When Bi substituting for S (next to 1 Mo and 2 Ti) in TiMo2S3Se3 [Cm] (1 in 9) is calculated with SevenNet-l3i5+D3(BJ) (machine-learned potential), the substitutional energy is 2.2 eV.

When the (110) surface of Bi2SeO6 [Ccce] (10.7 Å film) is calculated with HISS+SOC, the ionization potential (IP) is 8.0 eV.

When a neutral S-on-Pd antisite in Pd3Bi2S2 [I213] (28-atom cell) is calculated with r2SCAN, the density of states N(E) averaged over approximately E_F ± 0.4 eV is 0.290 states/eV per atom.

When Mg3ZnN [Pm-3m] is calculated with PET-MAD-S 1.6 (machine-learned potential), the volume is 15 Å3/atom.

When Sr substituting for Zr in Co2ZrSi2 [I4/mmm] (1 in 5) is calculated with r2SCAN, the substitutional energy is 2.3 eV.

We ran r2SCAN on Sr₂CuGaO₃S [No. 129] and found that its cell length a is 3.858 angstrom, its c lattice constant is 15.75 angstrom, its density is 5.505 g/cc, its mean nearest-neighbor separation is 2.182 angstrom and its minimum interatomic distance is 1.876 angstrom. In experiments on it, a = 3.864 Å (powder XRD).

When Sn substituting for As in MgRuAs [Pnma] (1 in 8) is calculated with HSE06, the density of states N(E) averaged over approximately E_F ± 0.4 eV is 0.332 states/eV per atom.

We ran LDA (VWN) on a free-standing 2D crystal of plutonium tribromide [No. 63] (1 layer) (remark: doubtful) and found that its density of states N(E) averaged over approximately E_F ± 0.2 eV is 2.806 states/eV per atom and its near-E_F spin polarization is 100 %.

When HfNi9Si2 [P4/mmm] is calculated with MS-B86bl, the density of states N(E) averaged over approximately E_F ± 0.4 eV is 0.559 states/eV per atom.

We ran r2SCAN on a (001)-oriented surface of LaFeF₆ [No. 225] (8.5 Å film) and found that its ionization potential (IP) is 8.0 eV.

When V16AlIn [C2/m] is calculated with GAM, the density of states N(E) averaged over approximately E_F ± 0.4 eV is 1.361 states/eV per atom and the energy of mixing ΔE_mix (reference states: V₈Al and V₈In, both in space group I4/mmm) is 4.471 meV atom⁻¹.

We ran r2SCAN on ZrTi₅Co₄Si₆ [No. 38] and found that its volume is 14 Å3/atom.

When a Fe_Li center (3-fold site) in anticotunnite lithia (1 in 16) is calculated with optB88-vdW, the M_tot per cell is 3 Bohr magnetons and the highest spin moment of any atom is 2.758 Bohr magnetons.

We ran MACE-MPA-0 (machine-learned potential) on a Li_Ag center in chalcopyrite silver aluminium selenide (1 in 8) and found that its substitutional energy is -1.8 eV.

When a Te_Br center in Cs₂NiBrCl₅ [No. 107] (1 in 4) is calculated with GAM, the M_tot per cell is 3.003 Bohr magnetons and the highest spin moment of any atom is 0.670 Bohr magnetons.

We ran HSE06 on the (101) surface of Zr5Al3 [I4/mcm] (12.0 Å film) and found that its workfunction is 3.7 eV. When Zr5Al3 (phase not stated) is measured, the work function is 3 eV (1550 K, approximate).

When a neutral Zr_Sc center in Sc₆ZrS₈ [No. 225] (30-atom cell, from the pure elements) is calculated with r2SCAN+SOC (remark: doubtful: it includes the strain energy of another functional's geometry), the defect formation energy is 1.0 eV.

We ran vdW-DF-C09 on the (001) surface of Nb2B3 [Cmcm] (9.3 Å film) (remark: doubtful: it includes the strain energy of another functional's geometry) and found that its surface energy σ is 3.7 J m⁻².

We ran PBEsol on LTO La₂NiO₄ (remark: doubtful: the moment doesn't fit the electron count, so bands are partly filled on this k-mesh) and found that its density of states N(E) averaged over approximately E_F ± 0.4 eV is 0.271 states/eV per atom, its near-E_F spin polarization is -44.11 % and its highest spin moment of any atom is 0.495 Bohr magnetons. Measurements on it find an ordered moment of 1.7 μB (for Ni, roughly, by neutron diffraction).

When a Sb_Bi center in In₄BiTe₂ [No. 141] (1 in 4) is calculated with r2SCAN+SOC (remark: doubtful: it includes the strain energy of another functional's geometry), the substitutional energy is 0.0 eV.

We ran r2SCAN+SOC on In₂Al₃P₂As₃ [No. 5] and found that its m_h* (harmonic average over directions) is 0.260 mₑ.

When FePtMn₆ [No. 187] is calculated with PET-OMat-S (machine-learned potential), the volume is 11 Å3/atom.

We ran r2SCAN on P substituting for N (3-fold site) in Ca3TaNb3N8 [R-3m] (6.25% P) and found that its cell length a is 6.330 angstrom, its c lattice constant is 17.07 angstrom, its ⟨d_NN⟩ (dopant site, 3-fold coordination) is 2.503 angstrom and its change in cell volume per atom is 3.349 %.

When an O_N center (site 3 of 6) in Zr₄TiCrN₆ [No. 156] (1 in 24) is calculated with PBEsol, the cell length a is 3.155 angstrom, the c lattice constant is 15.02 angstrom, the ⟨d_NN⟩ (dopant site, 6-fold coordination) is 2.313 angstrom and the change in cell volume per atom is -0.005 %.

We ran r2SCAN on a (001) film of Ti3In (about 10 Å thick ({10-10} on the underlying hexagonal axes), with Ga for the outermost In) and found that its density of states N(E) averaged over approximately E_F ± 0.2 eV is 1.033 states/eV per atom.

When Rh₃Zn₂Al [No. 65] is calculated with PBEsol, the K_0 is 206 GPa.

When a (100)-oriented surface of Zr₂Sn [No. 139] (9.3 Å film) is calculated with GAM, the density of states N(E) averaged over approximately E_F ± 0.2 eV is 1.347 states/eV per atom.

When YIr₃Al₂ [No. 191] is calculated with HSE06, the K_0 is 191 GPa.

We ran WC on a (110) film of PdCu4Zn5 (about 8 Å thick, with Mg for the outermost Zn) (remark: doubtful) and found that its density of states N(E) averaged over approximately E_F ± 0.2 eV is 0.371 states/eV per atom.

We ran r2SCAN on the (101) surface of Mg2Pt [I4/mcm] (14.7 Å film) and found that its workfunction is 3.9 eV.

When a Sn_P center in MgMn₂P₂O₈F₂ [No. 2] (1 in 4) is calculated with WC, the M_tot per cell is 1 Bohr magnetons and the highest spin moment of any atom is 3.540 Bohr magnetons.

When the (111) surface of Te [Pm-3m] (9.1 Å film) is calculated with r2SCAN (remark: doubtful), the density of states N(E) averaged over approximately E_F ± 0.2 eV is 0.695 states/eV per atom.